- tetragonal perovskite BaTiO3, -0.75% (001) biaxial strain: GGA-PBE lattice parameter along the a axis 3.966 Å, lattice parameter c 4.291 Å, ρ 5.736 g/cm³, ⟨dNN⟩ 2.085 Å, shortest bond length from Ti to its first coordination sphere 1.810 Å, maximum distance from Ti to its first-shell neighbors 1.996 Å [experiment: unstrained BaTiO3 (tetragonal perovskite (E2_1), P4mm): a = 4, c = 4.03 Å; unstrained BaTiO3 (tetragonal, P4mm): density = 6.01 g/cm³ (single crystal)]
- MgCo6Ge6 (P6/mmm, #191): r²SCAN lattice parameter along the a axis 5.018 Å, lattice parameter c 7.608 Å, ρ 8.143 g/cm³, ⟨dNN⟩ 2.417 Å, shortest bond length from Mg to its first coordination sphere 2.565 Å, maximum distance from Mg to its first-shell neighbors 3.149 Å [experiment: a = 5.071, c = 7.745 Å (diffraction)]
- AgCuCoGe (F-43m, #216), at 10 GPa: GGA-PBEsol lattice parameter along the a axis 5.832 Å, ρ 10.14 g/cm³, ⟨dNN⟩ 2.525 Å, average Ge-site bond length (8 nearest neighbors) 2.525 Å
- MnNi4Co5 (P3m1, #156), uniaxial [1-100] strain of -3%: GGA-PBEsol lattice parameter along the a axis 2.405 Å, lattice parameter c 19.95 Å, ρ 9.507 g/cm³, ⟨dNN⟩ 2.397 Å, shortest bond length from Co to its first coordination sphere 2.369 Å, maximum distance from Co to its first-shell neighbors 2.486 Å
- Ti2N2O (Cmc21): GGA-PBEsol lattice parameter along the a axis 10.03 Å, b 5.981 Å, lattice parameter c 5.427 Å, ρ 2.853 g/cm³, ⟨dNN⟩ 1.843 Å, shortest bond length from O to its first coordination sphere 1.811 Å
- FeAlF5 (Immm, #71), uniaxial [010] strain of +2.25%: GGA-PBEsol lattice parameter along the a axis 3.570 Å, b 6.339 Å, lattice parameter c 7.478 Å, ρ 3.490 g/cm³, ⟨dNN⟩ 1.832 Å, shortest bond length from Fe to its first coordination sphere 1.929 Å [experiment: FeAlF5 (Immm): a = 3.557, b = 6.203, c = 7.429 Å (diffraction, on the paper's own axes)]
- Ge2COS (Cc, #9), +1.5% (001) biaxial strain: GGA-PBE lattice parameter along the a axis 9.910 Å, b 6.596 Å, lattice parameter c 5.727 Å, ρ 3.647 g/cm³, ⟨dNN⟩ 1.923 Å, shortest bond length from C to its first coordination sphere 1.877 Å
- KW3O9 (P6mm, #183): GGA-PBE lattice parameter along the a axis 7.461 Å, lattice parameter c 3.847 Å, ρ 6.577 g/cm³, ⟨dNN⟩ 2.030 Å
- SrIrCoAs2 (P3221, #154): GGA-PBE lattice parameter along the a axis 6.813 Å, lattice parameter c 7.286 Å
- In4Se3S (P3m1, #156): PBE+D3(BJ) lattice parameter along the a axis 3.987 Å, lattice parameter c 16.42 Å, ρ 5.351 g/cm³, ⟨dNN⟩ 2.624 Å, shortest bond length from Se to its first coordination sphere 2.644 Å, maximum distance from Se to its first-shell neighbors 2.647 Å
- HfZrTiN3 (P3m1, #156), -1.5% (0001) biaxial strain: GGA-PBEsol lattice parameter along the a axis 3.089 Å, lattice parameter c 7.739 Å, ρ 9.337 g/cm³, ⟨dNN⟩ 2.177 Å, shortest bond length from Ti to its first coordination sphere 2.122 Å, maximum distance from Ti to its first-shell neighbors 2.163 Å
- KNaTa2O6 (P4/mmm, #123): GGA-PBE lattice parameter along the a axis 4.005 Å, lattice parameter c 8.006 Å, ρ 6.725 g/cm³, ⟨dNN⟩ 2.161 Å
- Na2Sb4O11 (R-3c, #167), +2% (10-10) biaxial strain: r²SCAN lattice parameter along the a axis 6.188 Å, lattice parameter c 36.37 Å, ρ 5.753 g/cm³, ⟨dNN⟩ 2.037 Å, shortest bond length from Sb to its first coordination sphere 1.968 Å, maximum distance from Sb to its first-shell neighbors 2.059 Å
- PbRu2SnO6 (P4/mmm, #123): DFT-LDA lattice parameter along the a axis 3.892 Å, lattice parameter c 7.728 Å, ρ 8.852 g/cm³, ⟨dNN⟩ 2.096 Å, shortest bond length from Pb to its first coordination sphere 2.752 Å, maximum distance from Pb to its first-shell neighbors 2.788 Å
- RhCo7 (C2/m, #12), uniaxial [001] strain of -2%: GGA-PBEsol lattice parameter along the a axis 8.608 Å, b 5.029 Å, lattice parameter c 4.217 Å, ρ 9.891 g/cm³, ⟨dNN⟩ 2.433 Å, shortest bond length from Co to its first coordination sphere 2.412 Å
- Ge2CSe6 (C222), at 4.5 GPa: GGA-PBE lattice parameter along the a axis 6.002 Å, b 12.04 Å, lattice parameter c 6.868 Å, ρ 4.224 g/cm³, ⟨dNN⟩ 2.155 Å, shortest bond length from C to its first coordination sphere 1.979 Å
- Sn2GeTe3 (P-3m1, #164), uniaxial [1-100] strain of +2.4%: DFT-LDA lattice parameter along the a axis 4.345 Å, lattice parameter c 10.62 Å, ρ 6.724 g/cm³, ⟨dNN⟩ 3.030 Å, shortest bond length from Te to its first coordination sphere 2.957 Å, maximum distance from Te to its first-shell neighbors 3.109 Å
- Ga2S2Se (Imm2, #44): GGA-PBE lattice parameter along the a axis 3.751 Å, b 11.63 Å, lattice parameter c 5.497 Å, ρ 3.912 g/cm³, ⟨dNN⟩ 2.365 Å, shortest bond length from Ga to its first coordination sphere 2.363 Å
- K4HgCS (R3m, #160), +1% (0001) biaxial strain: GGA-PBEsol lattice parameter along the a axis 5.427 Å, lattice parameter c 24.96 Å, ρ 3.139 g/cm³, ⟨dNN⟩ 2.698 Å, shortest bond length from Hg to its first coordination sphere 1.994 Å, maximum distance from Hg to its first-shell neighbors 1.994 Å
- InGaAl2P3As (Pmm2, #25): GGA-PBE lattice parameter along the a axis 4.007 Å, b 8.029 Å, lattice parameter c 5.669 Å, ρ 3.699 g/cm³, ⟨dNN⟩ 2.416 Å
- L12 CuPt3: GGA-PBE lattice parameter along the a axis 3.894 Å, ρ 18.24 g/cm³, ⟨dNN⟩ 2.754 Å, shortest bond length from Pt to its first coordination sphere 2.754 Å, maximum distance from Pt to its first-shell neighbors 2.754 Å
- CaCu5-type LaCo5 (P6/mmm, #191): GGA-PBEsol lattice parameter along the a axis 4.927 Å, lattice parameter c 3.925 Å, ρ 8.726 g/cm³, ⟨dNN⟩ 2.494 Å, shortest bond length from Co to its first coordination sphere 2.424 Å, maximum distance from Co to its first-shell neighbors 2.463 Å [experiment: a = 5.1, c = 3.968 Å (CaCu5 type), density = 8.03 g/cm³ (X-ray density)]
- Sc3InAl3N7 (I4mm, #107): GGA-PBEsol lattice parameter along the a axis 3.103 Å, lattice parameter c 30.05 Å, ρ 4.920 g/cm³, ⟨dNN⟩ 2.046 Å, shortest bond length from In to its first coordination sphere 2.197 Å, maximum distance from In to its first-shell neighbors 2.392 Å
- PbTi2VO7 (P21/m): PBE+U lattice parameter along the a axis 6.624 Å, b 3.858 Å, lattice parameter c 10.89 Å, cell angle beta (conventional cell) 98.40 °